[DFT (PBEsol)] BaCuSF [P4/nmm], on the lattice of BaCuSeF: calculated smallest direct gap = 1.461 eV [lab value: unstrained BaCuSF (P4/nmm): band gap = 3.2 eV (optical measurement)]
[DFT (r2SCAN)] infinite-layer CaCuO2: density of states within about 0.2 eV of the Fermi level = 0.170 states/eV per atom, mean Fermi velocity = 6.891 10⁵ m/s